Calculated properties

With r2SCAN+rVV10, we obtain for CaCuSbAs in P4/nmm, tetragonal a volume of 22 A^3/atom.
Calculations on NiAs-type IrSb (compare: mixture) with RPBE against the same mixture yield an energy above the competing-phase mixture (RPBE) of 98 meV/atom.
Calculations on niobium dioxide bromide (NbO2Br) in Ama2, orthorhombic with r2SCAN+rVV10 yield a volume of 17 A^3/atom.
When Rb2NaBiF6 (Fm-3m) is measured, the volume is 18.24 Å³/atom (diffraction). With DFT-r2SCAN, we obtain for elpasolite Rb2NaBiF6 a volume of 18 A^3/atom.
Calculations on rhodium ditelluride (RhTe2) in Fm-3m, cubic with DFT-r2SCAN yield a formation enthalpy of -0.1 eV per atom.
With G0W0@r2SCAN, we obtain for ordered Mg0.5Cd0.5O in R-3m, rhombohedral (start: r²SCAN) a G0W0-corrected r2SCAN minimum direct band gap of 3.94 eV and a difference between the direct and fundamental band gaps (G0W0 from r2SCAN) of 0.55 eV.
Calculations on cesium yttrium oxide (CsYO2) in P63/mmc, hexagonal with r2SCAN+rVV10 yield a net magnetization of 0.0 μB/atom.
Calculations on ordered K0.25Na1.75BeI4 in Pm, monoclinic with r2SCAN+rVV10 yield a formation enthalpy of -1.1 eV per atom.
Calculations on intermetallic NaAgIn4Pb in P4/mmm, tetragonal with r2SCAN+rVV10 yield a formation enthalpy of -0.1 eV per atom.
With r2SCAN+rVV10, averaged at 300 K, we obtain for barium manganese phosphide (BaMn2P2) in I4/mmm, tetragonal a mean hole effective mass mh* of 1.10 m0.
Calculations on calcium titanium nitride (Ca4TiN4) in P-1, triclinic (start: r²SCAN) with GW (G0W0@r2SCAN) yield a calculated Eg of 2.6 eV.
Calculations on zirconium tin oxide (ZrSnO4) in Pnc2, orthorhombic with DFT-r2SCAN yield a volume of 12 A^3/atom.
Calculations on dysprosium oxide telluride (Dy2O2Te) in I4/mmm, tetragonal with DFT-r2SCAN (remark: 4f moments left out) yield a net magnetization of 0.0 μB/atom.
With DFT-r2SCAN, we obtain for half-Heusler HfIrSb in F-43m a net magnetization of 0.0 μB/atom.
Calculations on Tc4O11F6 in P-1, triclinic with r2SCAN+rVV10 with independent particles and HSE06's gap, at 589 nm yield a double refraction at 589 nm (if that is longer than the direct-gap wavelength) of 0.345 and an index of refraction at λ = 589 nm (if hν is below the direct bandgap) of 2.36.
Calculations on strontium tantalum oxide (Sr2TaO4) in I4/mmm, tetragonal with r2SCAN+rVV10, for the best-conducting or the mean polarisation yield a lowest plasmon energy (best-conducting or mean polarization) of 2.15 eV.